Calculated properties

Calculations on Fe6CoPd (R-3m) with r2SCAN meta-GGA yield a states at the Fermi level of 0.34 per eV per atom. With r2SCAN + spin-orbit coupling, we obtain for Na2SbBr5 (C2) a r2SCAN gap with the coupling of 1.53 eV. With r2SCAN meta-GGA, we obtain for Tl3Sc2CrS6 (C2/m) a sizes of spin moments (with spin-orbit coupling, Cr) of 2.80 μB. Calculations on Sc2ON (C2/c) with r2SCAN meta-GGA yield a colour CIELAB (L*) of 86, a colour CIELAB (a*) of -6, a colour CIELAB (b*) of 80 and a colour CIELAB (C*) of 80. Calculations on CsKCaH4 (I4mm) with r2SCAN meta-GGA yield a distance to the next valence band of 0.22 eV. With r2SCAN meta-GGA, we obtain for NbPt12Al3 (P4/mmm) a states at the Fermi level of 0.45 per eV per atom. With r2SCAN meta-GGA, we obtain for TiZnGaAl (Pmmm) an elastic constant (C11) of 230 GPa, an elastic constant (C12) of 66.0 GPa, an elastic constant (C13) of 56.6 GPa, an elastic constant (C22) of 231 GPa, an elastic constant (C23) of 62.9 GPa and an elastic constant (C33) of 232 GPa. Calculations on Mg2ZnIn3 (Cm) with r2SCAN meta-GGA yield a unscreened plasma energy of free electrons of 8.42 eV, a least unscreened plasma energy over polarisations of 7.59 eV, a lowest plasmon of 11.38 eV, a plasmonic quality −ε1/ε2 at 633 nm of 1.3, a sunlight absorbed by an opaque piece of 14 % and a daylight through a 10 nm film of 14 %. Calculations on Ru3Ir7 (C2/m) with r2SCAN meta-GGA yield a volume of 14 Å³/atom. With r2SCAN meta-GGA, we obtain for V5Cr4Pd (P4/mmm) a bulk modulus of 136 GPa. With r2SCAN meta-GGA, we obtain for MgAu5Te (P4/mmm) a permittivity at 633 nm (ε1) of -9.1 and a permittivity at 633 nm (ε2) of 14. With r2SCAN meta-GGA, we obtain for Mg4BiSbN (Cmcm) a resistivity times mean free path along worst axis of 31.6 ×10⁻¹⁶ Ω m². Calculations on Na2LiTlCl4 (Cmcm) with r2SCAN shifted to the HSE06 gap + spin-orbit coupling yield a refractive index at long wavelengths of 1.76, an electronic permittivity of 3.10, a refractive index at 589 nm of 1.80, a birefringence at long wavelengths of 0.020, a birefringence at 589 nm of 0.021 and a Abbe number of 29. With r2SCAN meta-GGA, we obtain for Ca3V2Cu2P4 (P-3m1) a mean Bader basin volume (Ca) of 13.2 Å³, a mean Bader basin volume (V) of 12.6 Å³, a mean Bader basin volume (Cu) of 15.9 Å³ and a mean Bader basin volume (P) of 26.5 Å³. With r2SCAN meta-GGA, we obtain for NiPd4Cu (P4/mmm) a nearest neighbours (Ni–Pd) of 2.57 Å and a nearest neighbours (Pd–Cu) of 2.61 Å. Calculations on Y6CuAg5 (Immm) with r2SCAN meta-GGA yield a colour CIELAB (L*) of 70, a colour CIELAB (a*) of 6, a colour CIELAB (b*) of 8 and a colour CIELAB (C*) of 10. Calculations on Sr2IrSi3 (Fmmm) with r2SCAN meta-GGA yield a nearest neighbours (Ir–Si) of 2.32 Å and a nearest neighbours (Sr–Si) of 3.31 Å. Calculations on CrAu4 (I4/m) with r2SCAN meta-GGA yield a largest spin moment within a sphere of 3.78 μB. When it is measured, the ordered moment is 3.2 μB (Au4X structure, for Cr, literature magnetic measurement). With r2SCAN meta-GGA, we obtain for La8Zn2Si (C2/m) an electrons per atom (filled shells, Si 3p) of 2.8 and a band centre from the Fermi level (filled shells, Si 3p) of -2.10 eV. With r2SCAN meta-GGA, we obtain for NaCaHgF6 (P42nm) an electrons per atom (filled shells, Hg 5d) of 9.5, a band centre from the valence band top (filled shells, Hg 5d) of -4.84 eV, an electrons per atom (filled shells, F 2p) of 5.7 and a band centre from the valence band top (filled shells, F 2p) of -2.09 eV. With r2SCAN+rVV10, we obtain for BaAg2GeSe4 (I222) an electrons per atom (filled shells, Ge 4p) of 2.3, an electrons per atom (filled shells, Se 4p) of 4.8 and a band centre from the valence band top (filled shells, Se 4p) of -3.55 eV. Calculations on NaGaBr3 (P21/m) with r2SCAN+rVV10 shifted to the HSE06 gap yield a refractive index at long wavelengths of 1.84, an electronic permittivity of 3.39, a refractive index at 589 nm of 1.89, a birefringence at long wavelengths of 0.017, a birefringence at 589 nm of 0.021 and a Abbe number of 22. With r2SCAN meta-GGA, we obtain for VMnCoAl (P4mm) a nearest neighbours (V–Mn) of 2.40 Å and a nearest neighbours (Co–Al) of 2.48 Å. Calculations on VCrAl (I4mm) with r2SCAN meta-GGA yield a mean spins with what they induce (V) of 1.96 μB and a mean spins with what they induce (Cr) of 1.96 μB. Calculations on alpha-gold monoselenide (C2/m) with r2SCAN+rVV10 yield a colour CIELAB (L*) of 69, a colour CIELAB (a*) of 1, a colour CIELAB (b*) of 3 and a colour CIELAB (C*) of 3. Calculations on TiCr5Ga2 (P-4m2) with r2SCAN meta-GGA yield an energy of formation of -0.1 eV/atom. Calculations on Zr6Ru5Zn (Immm) with r2SCAN meta-GGA yield a mean Bader basin volume (Zr) of 13.5 Å³, a mean Bader basin volume (Ru) of 22.4 Å³ and a mean Bader basin volume (Zn) of 17.1 Å³. With r2SCAN meta-GGA, we obtain for La2NiRh2 (Cmce) an interband ε2 (3 eV) of 18 and an interband ε2 (5 eV) of 8.3. Calculations on Na2GeIr2S6 (C2/m) with r2SCAN meta-GGA yield a mean Bader charge (Na) of 0.86 e, a mean Bader charge (Ge) of 1.30 e, a mean Bader charge (Ir) of 0.63 e and a mean Bader charge (S) of -0.71 e. With r2SCAN + spin-orbit coupling, we obtain for SrPbI4 (P2/m) a valence spin splitting of 0.00 meV, a valence spin splitting coefficient α of 0.00 eV Å, a conduction spin splitting of 0.00 meV and a conduction spin splitting coefficient α of 0.00 eV Å. Calculations on Nb5Ag (Cmmm) with r2SCAN meta-GGA yield a mean Bader charge (Nb) of 0.20 e and a mean Bader charge (Ag) of -1.02 e. Calculations on Zr2OsPdSb2 (I-42d) with r2SCAN meta-GGA yield a mean Bader basin volume (Zr) of 15.0 Å³, a mean Bader basin volume (Os) of 24.6 Å³, a mean Bader basin volume (Pd) of 21.9 Å³ and a mean Bader basin volume (Sb) of 25.7 Å³.